Computed values

Compound; Space group; Case; expt.; Theory; Remark; Result
La; Im-3m, cubic; -; -; PBE; -; "density of states within about 0.2 eV of the Fermi level 2.956 states/eV per atom; mean Fermi velocity 2.811 10⁵ m/s"
Cr3Fe3GaBi; Pm; -4.5% uniaxial strain along [100]; -; PBEsol; doubtful; "longest distance from Fe to its first shell of neighbours 3.267 Å; mean transverse strain 2.428 %"
Bi2Se3; Pnma, orthorhombic; biaxially strained by +1% in the (100) plane; unstrained Bi2Se3 (Pnma): volume 28.11 Å³/atom (diffraction); PBE+D3(BJ); -; volume 28 Å³/atom
TaP; P-6m2, hexagonal; -; -; PET-OMAD-S (machine-learned potential); -; volume 15 Å³/atom
CuPbO2; P4mm; at 3 GPa; -; PBEsol; doubtful; density of states within about 0.2 eV of the Fermi level 0.315 states/eV per atom
Cr3SnO; P-4m2; -; -; PET-OMat-S (machine-learned potential); doubtful; volume 16 Å³/atom
WMo3S6Te2; Imm2; +3% biaxial strain in the (010) plane; -; r²SCAN+D3(BJ); -; "longest distance from Te to its first shell of neighbours 2.720 Å; strain normal to the (010) plane -1.197 %"
In3PSb2; Imm2, orthorhombic; +0.75% strain applied along the [100] axis; -; revPBE+D3; -; volume 32 Å³/atom
Fe2PtNi; Cmmm, orthorhombic; biaxially strained by +1.5% in the (010) plane; -; PBEsol; -; "longest distance from Fe to its first shell of neighbours 2.647 Å; strain normal to the (010) plane -1.465 %"
cubic perovskite PbTiO3; -; -; -; HSEsol; -; computed band gap 2.7 eV
InGa2AlSb4; R3m, rhombohedral; biaxially strained by -1% in the (11-20) plane; -; PBE; -; strain normal to the (11-20) plane 0.663 %
W3MoS6Te2; Pm, monoclinic; +1.5% (001) biaxial strain, out-of-plane dimension fixed; -; PBE0@PBE; -; computed smallest direct gap 2.507 eV